[mBEEF] Ga1 In5 P4 Sb2 (space group #156), neutral antimony-on-indium antisite (site 3 of 5), 36-atom host supercell: theoretical gap between filled and empty levels = 0.000 eV
[DFT-HSE06] Mg2Rh3Si (space group Cmmm), (010) surface, 6.3 Å film: theoretical band gap = 0.00 eV
[DFT-r2SCAN] Al3 As4 Ga3 P2 (space group #6): formation energy = -0.57 eV per atom
[optPBE-vdW] Co2 Mo1 Ru7 (space group #8): density of states within about 0.4 eV of the Fermi level = 1.072 states/eV per atom
[DFT-r2SCAN] C4 Hf3 Zr1 (space group #123), niobium at the hafnium position (site 1 of 2), 1 of 12 replaced: density of states within about 0.4 eV of the Fermi level = 0.138 states/eV per atom
[DFT-r2SCAN] wurtzite CdO: theoretical smallest direct gap = 0.151 eV [experiment: CdO (Fm-3m): smallest direct gap = 2.3 eV (approximate)]
[DFT-HSE06] NiGaSn (space group F-43m): density of states within about 0.4 eV of the Fermi level = 0.268 states/eV per atom
[DFT-r2SCAN] As6 Ga7 Sb1 (space group #44), neutral arsenic-on-gallium antisite (site 1 of 4), 28-atom host supercell: theoretical gap between filled and empty levels = 0.138 eV
[r2SCAN+rVV10] Al8 Au4 Ca1 Si1 (space group #99), neutral gold-on-aluminum antisite (site 1 of 4), 28-atom host supercell: density of states within about 0.4 eV of the Fermi level = 0.269 states/eV per atom
[r2SCAN+SOC] TaCuGaAl (space group Pmmm), neutral Cu-on-Ta antisite, 32-atom cell, from the pure elements (remark: doubtful: it includes the strain energy of another functional's geometry): formation energy = 1.32 eV
[r2SCAN+SOC] Pb4 S1 Se4 Sn1 (space group #160), phosphorus at the sulfur position, 1 of 4 replaced (remark: doubtful: it includes the strain energy of another functional's geometry): substitution energy = 1.48 eV
[DFT-r2SCAN] Cd2 Hg1 Te3 (space group #156), selenium at the tellurium position (next to 3 Cd and 1 Hg), 1 of 12 replaced: lattice constant a = 4.621 Å, lattice constant c = 11.29 Å, mean distance from the doped site to its 4 nearest neighbours = 2.707 Å, change in volume per atom = -1.563 %
[DFT-PBEsol] Pd2 Sn1 Ti1, (100)-oriented film, thickness ≈ 8 Å, indexed as {110} in the underlying tetragonal cell, Ni substituted for the outermost Pd: work function = 4.12 eV
[DFT-HSE06] RbNa5As2 (space group Immm), (010) surface, 8.9 Å film: mean distance to the nearest neighbour = 2.987 Å, distance between the film's outermost nuclei = 7.428 Å, shortest distance between two atoms = 2.837 Å
[DFT-HSE06] Cd1 P2 (space group #33), titanium at the cadmium position, 1 of 8 replaced: theoretical widest gap near the Fermi level = 1.539 eV, theoretical gap between filled and empty levels = 1.539 eV, net spin moment of the cell = 2 μB, largest spin moment on one atom = 1.501 μB [experiment: undoped Cd1 P2 (P43212): band gap = 2.02 eV (single crystal, 293 K)]
[DFT-PBEsol] Co1 Mn1 Ni2 Pt2(110) slab (space group #10), film thickness 13.7 Å: surface energy = 2.33 J/m²
[r2SCAN+D3(BJ)] Cu1 S2 Y1 (space group #19), antimony at the sulfur position (site 1 of 2), 1 of 16 replaced (remark: doubtful: it includes the strain energy of another functional's geometry): substitution energy = 3.70 eV
[MS-PBEl] plumboselite (Pb3SeO5), indium at the selenium position, 1 of 4 replaced: net spin moment of the cell = 1 μB, largest spin moment on one atom = 0.282 μB
[DFT-HSE06] thortveitite-type Co2P2O7(110) slab, film thickness 5.0 Å: largest spin moment on one atom = 2.680 μB
[MACE-MPA-0 (machine-learned potential)] As1 Ca1 O8 P1 Zr1 (space group #8): formation energy = -2.63 eV per atom
[PET-OMAD-S (machine-learned potential)] Al2 Cu2 Pd2 Ti1 Zr1 (space group #115), neutral titanium-on-zirconium antisite, supercell size: 32 atoms, reference: pure elements: formation energy = 0.28 eV
[r2SCAN0] cubic BaZrO3 (space group Pm-3m), Pd substituting for Zr, 1 in 8: theoretical widest gap near the Fermi level = 3.777 eV, theoretical gap between filled and empty levels = 3.777 eV [experiment: undoped BaZrO3 (cubic perovskite, Pm-3m): band gap = 5.3 eV]
[DFT-HSE06] Ca2PdZn4Si3 (space group P-4m2), Ni substituting for Zn (site 3 of 3), 1 in 12: density of states within about 0.4 eV of the Fermi level = 0.284 states/eV per atom
[DFT-PBEsol] Na2Li3RuO4 (space group C2): hole mass (harmonic mean over directions) = 2.200 m_e, largest spin moment on one atom = 2.114 μB, energy of mixing from Li5RuO4 and Na5RuO4 in the C2/m structure = 42.27 meV/atom